Simulation summary

Crystal  Symmetry  Method  v$_t$ (polycrystal) [km s⁻¹]  Elastic-constant Debye temperature T$_D$ [K]  observed
perovskite YGaO$_3$  Pnma  DFT (PBEsol)  3.717  557.0  -
GaAl2PAs2  I-4m2  PBE+D3(BJ)  3.348  395.4  -
ordered YSc$_{0.5}$In$_{0.5}$N$_2$  Cm  DFT (PBEsol)  4.085  572.4  -
ordered AlSb$_{0.5}$As$_{0.5}$  P$\bar{4}$m2  DFT (PBE)  2.935  324.7  -
ordered TlGaSe$_{0.5}$Te$_{1.5}$  Cmmm  PET-OMAD-S (machine-learned potential)  1.377  149.6  -
h-WO$_3$  P6/mmm  DFT (r2SCAN)  4.366  585.3  WO3 (phase not stated): Debye temperature = 380 K (1 to 55 K, calorimetric, heat capacity)
zincblende HfN  -  DFT (PBEsol)  2.804  384.4  HfN (NaCl type, Fm-3m): Debye temperature = 291 K (298 K, diffraction, X-ray Debye-Waller factors)
monoclinic HfO2  P21/c  DFT (PBE)  3.146  460.7  Debye temperature = 484 K (polycrystal, from elastic constants, from sonic-resonance elastic moduli)
ordered Sn$_{0.25}$Si$_{0.75}$  Cmcm  DFT (PBEsol)  3.600  416.5  -
ordered Sn$_{0.25}$Si$_{0.75}$C  Pmm2  GFN1-xTB (tight binding)  5.143  748.6  -
HgGa2S4  Ama2  PET-MAD-S 1.6+D3(BJ) (machine-learned potential)  2.005  236.4  -
face-centered cubic Au  -  DFT (PBEsol)  1.127  148.5  transverse speed of sound = 1.2 km/s (approximate), Debye temperature = 165 K (compiled low-temperature limit)